| Compound | Space group | Method | Remark | E_form [eV/atom] | measured |
|---|---|---|---|---|---|
| ZrTeHBr | R3m | RPA@r²SCAN | - | -1.1 | - |
| Cs2Li4BrCl5 | I-42m | PET-OMAD-S (machine-learned potential) | - | -1.9 | - |
| La2Ni2Al | Immm | HSE06 | - | -0.4 | - |
| wolframite-type ScNbO4 | P2/c | PBEsol | - | -3.2 | - |
| CaMg2Au2 | I4/mmm | MS0 | - | -0.7 | - |
| V2Al3 | C2/m | PBEsol | - | -0.2 | - |
| Hf2TiSb | P4/mmm | PET-OMat-S (machine-learned potential) | - | -0.3 | - |
| Zr2InAs | R3m | HSE06 | - | -0.8 | - |
| Ta2HfW3 | Cmmm | r²SCAN | - | 0.0 | - |
| C3Si7 | Imm2 | LDA | - | 0.5 | - |
| SnCu | Cmcm | PET-OMat-S (machine-learned potential) | - | 0.0 | - |
| HfSH2 | R-3m | r²SCAN+D3(BJ) | - | -1.0 | - |
| InAl3P3As | P3m1 | SCAN+rVV10 | - | -0.6 | - |
| Pd3TeS4Se | R3 | r²SCAN+rVV10 | doubtful: it includes the strain energy of another functional's geometry | -0.3 | - |
| MoPbO2 | C2/m | r²SCAN+rVV10 | - | -1.4 | - |
| Mg2Cd3O5 | Imm2 | MACE-MPA-0 (machine-learned potential) | - | -1.8 | - |
| Ti2Te | P63/mmc | RPA@r²SCAN | - | -0.4 | - |
| HfO2 | Pbcn | r²SCAN | - | -3.8 | HfO2 (phase not stated): formation enthalpy = -271 kcal/mol (298 K) |
| Cd2SSe | I-42d | PBEsol | - | -0.6 | - |
| BaPt2Li4 | I4/mmm | MACE-MPA-0 (machine-learned potential) | - | -0.4 | - |
| Sr2AuP | Fm-3m | PET-OMAD-S (machine-learned potential) | - | -0.9 | - |
| Li2O | Pnma | LDA | doubtful: it includes the strain energy of another functional's geometry | -2.0 | Li2O (cubic, Fm-3m): formation enthalpy = -597.9 kJ/mol (298.15 K) |
| MgTlO6Cl | P312 | WC | doubtful: it includes the strain energy of another functional's geometry | -0.4 | - |
| CaWSeO3 | P1 | optB88-vdW | - | -2.3 | - |
| AgAlS2 | P-4m2 | PET-OMat-S (machine-learned potential) | - | -0.7 | - |
| CrAlCl6 | R-3 | PBEsol | - | -1.3 | - |
| SnPb4S2Se3 | Imm2 | LDA | doubtful: it includes the strain energy of another functional's geometry | -0.5 | - |
| Rb2MnSnS4 | I-42m | PBEsol | - | -0.8 | - |
| Zn2GeSiSbAs3 | P1 | PBEsol | - | -0.1 | - |
| Sr5Mg | P-62m | r²SCAN | - | 0.1 | - |
| Ti2Cu | P21/m | OFR2 | doubtful: it includes the strain energy of another functional's geometry | 0.0 | Ti2Cu (I4/mmm): formation enthalpy = -24.6 kJ/mol (calorimetry) |
| Li6NCl3 | P-3m1 | PBEsol+D3(BJ) | - | -1.4 | - |